TASK run on triclinic AlGa₆InSb₈ [P1], neutral point defect In_Ga (site 6 of 6), 32-atom host supercell finished: calculated max. energy gap near EF = 0.762 eV, calculated HOMO-LUMO gap = 0.762 eV
HLE16 run on SrBi2O4 [C2/m], K substituting for Sr, 1 in 4 finished: calculated max. energy gap near EF = 2.743 eV, calculated HOMO-LUMO gap = 0.357 eV
HISS run on orthorhombic strontium orthostannate [Cmce] finished: calculated max. energy gap near EF = 5.657 eV, calculated HOMO-LUMO gap = 5.657 eV [lab value: optical gap = 4.6 eV (roughly, at an unstated temperature, by optical absorption)]
DFT-HSE06 run on Pb7HgTe8 [Pmmm], neutral Pb vacancy (site 4 of 4), 32-atom cell finished: calculated max. energy gap near EF = 0.404 eV, calculated HOMO-LUMO gap = 0.000 eV
SCAN+rVV10 run on wurtzite boron phosphide, point defect Co_B, 1/24 substitution finished: calculated max. energy gap near EF = 0.485 eV, calculated HOMO-LUMO gap = 0.485 eV [lab value: undoped BP (F-43m): band gap = 2.1 eV (indirect)]
DFT-PBEsol run on rhombohedral Al₃InP₃Sb [R3m] finished: calculated max. energy gap near EF = 0.420 eV, calculated HOMO-LUMO gap = 0.420 eV
r2SCAN+rVV10 run on MgLa2GeO6 [R-3], Ni substituting for Ge, 1 in 4 finished: calculated max. energy gap near EF = 2.514 eV, calculated HOMO-LUMO gap = 2.218 eV
DFT (LDA) run on PbMn2I6 [C2/m] finished: calculated max. energy gap near EF = 1.475 eV, calculated HOMO-LUMO gap = 1.475 eV
DFT-HSE06 run on CdHg2Zn3Te6 [Cm], neutral Hg vacancy (site 2 of 2), 36-atom cell finished: calculated max. energy gap near EF = 1.190 eV, calculated HOMO-LUMO gap = 0.000 eV
evGW0@PBEsol run on Y3Sc2InN6 [P2/m], neutral In-on-Sc antisite, 24-atom cell finished: calculated max. energy gap near EF = 1.494 eV, calculated HOMO-LUMO gap = 1.494 eV
optB88-vdW run on orthorhombic Mg₂RaS₃ [Immm], point defect Bi_S (6-fold site), 1/27 substitution finished: calculated max. energy gap near EF = 1.168 eV, calculated HOMO-LUMO gap = 0.144 eV
optB88-vdW run on YSiTe3 [P-31m], P substituting for Te, 1 in 18 finished: calculated max. energy gap near EF = 0.740 eV, calculated HOMO-LUMO gap = 0.000 eV
DFT-HSE06 run on Ca2AgO6I [R3], Pt substituting for Ag, 1 in 4 finished: calculated max. energy gap near EF = 1.456 eV, calculated HOMO-LUMO gap = 1.456 eV, cell spin magnetic moment = 1 Bohr magnetons, maximum atom-resolved spin moment = 0.699 Bohr magnetons
B3PW91 run on Rb2TlInI4 [P2/m], Te substituting for I (next to 2 In, 3 Rb and 1 Tl), 1 in 16 finished: calculated max. energy gap near EF = 2.049 eV, cell spin magnetic moment = 1 Bohr magnetons, maximum atom-resolved spin moment = 0.275 Bohr magnetons
PBE0 run on monoclinic Mg₃SeTe₂ [Cc], point defect Ca_Mg (site 1 of 3), 1/18 substitution finished: calculated max. energy gap near EF = 3.837 eV, calculated HOMO-LUMO gap = 3.837 eV
DFT-HSE06 run on tetragonal BrK₃O [P4/mbm], neutral point defect V_K (10-fold site), 30-atom host supercell finished: calculated max. energy gap near EF = 1.696 eV, calculated HOMO-LUMO gap = 0.160 eV, cell spin magnetic moment = 1 Bohr magnetons, maximum atom-resolved spin moment = 0.377 Bohr magnetons
DFT-HSE06 run on Ba2AlBiO6 [Fm-3m], Ir substituting for Bi, 1 in 4 (remark: doubtful: the moment doesn't fit the electron count, so bands are partly filled on this k-mesh) finished: calculated max. energy gap near EF = 1.471 eV, calculated HOMO-LUMO gap = 0.000 eV, cell spin magnetic moment = 2.25 Bohr magnetons, maximum atom-resolved spin moment = 1.273 Bohr magnetons
DD-r2SCANH run on monoclinic BiMg₂Na₃O₆ [C2/m], neutral point defect Liᵢ, 36-atom host supercell finished: calculated max. energy gap near EF = 2.749 eV, calculated HOMO-LUMO gap = 2.018 eV, cell spin magnetic moment = 1 Bohr magnetons, maximum atom-resolved spin moment = 0.162 Bohr magnetons
DD-RSH-CAM run on rhombohedral As₂Ni₂O₈Sr [R3̄], neutral point defect V_Ni, 52-atom host supercell finished: calculated max. energy gap near EF = 4.821 eV, calculated HOMO-LUMO gap = 0.798 eV, cell spin magnetic moment = 12 Bohr magnetons, maximum atom-resolved spin moment = 1.842 Bohr magnetons
DFT-r2SCAN run on ilmenite-type lithium niobate [R3̄], point defect Na_Nb, 1/8 substitution finished: calculated max. energy gap near EF = 2.634 eV, calculated HOMO-LUMO gap = 0.000 eV [lab value: undoped LiNbO3 (R3c): optical gap = 3.8 eV (optical absorption)]
DFT-PBEsol run on Mg3Cd4Se2Te5 [P1], Ga substituting for Cd (site 1 of 4), 1 in 8 finished: calculated max. energy gap near EF = 0.942 eV, calculated HOMO-LUMO gap = 0.000 eV
DFT-HSE06 run on rhombohedral Au₃CsK₂Sb₂ [R3̄m], point defect Na_Cs, 1/4 substitution finished: calculated max. energy gap near EF = 1.480 eV, calculated HOMO-LUMO gap = 1.480 eV
LAK run on CdB2GeO6 [R-3], Bi substituting for Cd, 1 in 4 finished: calculated max. energy gap near EF = 4.377 eV, calculated HOMO-LUMO gap = 0.000 eV
r2SCAN0 run on FrCuO [Cmcm], F substituting for O, 12.5% F finished: calculated max. energy gap near EF = 1.637 eV, calculated HOMO-LUMO gap = 0.000 eV